Compound & Symmetry & Case & measured & Method & Volume [Å3/atom] \\
\hline
UAsTe & #139 & - & volume = 24.74 Å³/atom (diffraction) & r²SCAN & 26.0 \\
BaYPt$_2$ intermetallic & #59 & - & - & r²SCAN & 26.1 \\
Dy$_2$MgPd$_2$ intermetallic & #127 & - & - & r²SCAN & 22.0 \\
ordered Ga$_{0.5}$Al$_{0.5}$F$_3$ & #148 & - & - & r²SCAN & 11.1 \\
AcGaGe (actinium gallium germanide) & #74 & - & - & GGA-PBEsol & 24.9 \\
CeNiC$_2$ (cerium nickel carbide) & #38 & - & - & r²SCAN & 13.2 \\
LaN$_2$ (lanthanum nitride) & #139 & treated as non-magnetic & - & GGA-PBE & 14.6 \\
Pd$_9$B (palladium boride) & #148 & - & - & r²SCAN & 14.3 \\
La2Pt2H & Amm2 & - & - & r²SCAN+rVV10 & 20.2 \\
CuReO4 & I-4 & - & - & r²SCAN+rVV10 & 15.1 \\
ordered Rb$_{0.5}$K$_{0.5}$BiO$_3$ & #146 & - & - & r²SCAN & 17.8 \\
CuPS$_3$ & #136 & - & - & r²SCAN & 26.2 \\
LiCuNb2S4 & R-3m & - & - & r²SCAN & 16.9 \\
TiSiS & #129 & - & - & r²SCAN & 14.9 \\
Ba$_2$Ru$_3$ZnP$_4$ (barium ruthenium zinc phosphide) & #132 & - & - & r²SCAN+rVV10 & 19.9 \\
NiPd3Te4 & I-42m & - & - & r²SCAN+rVV10 & 22.1 \\
La2RuPt & Pm-3m & - & - & r²SCAN & 23.4 \\
PdAsSe & #198 & - & volume = 18.87 Å³/atom (diffraction) & r²SCAN & 19.3 \\
CaInI$_3$ (calcium indium iodide) & #63 & - & - & HSE06 & 40.9 \\
sodium beryllate (Na$_2$BeO$_2$) & #14 & - & Na2BeO2 (P21): volume = 11.89 Å³/atom (diffraction) & r²SCAN & 11.6 \\
BaLa$_2$Al$_2$Si$_2$ (barium lanthanum aluminum silicide) & #71 & - & - & r²SCAN & 27.7 \\
YNb$_9$ intermetallic & #129 & - & - & GGA-PBE & 19.4 \\
cesium lithium tungstate (CsLiWO$_4$) & #20 & - & - & r²SCAN & 21.0 \\
Rh$_2$GaSn$_2$ intermetallic & #164 & - & - & r²SCAN & 18.1 \\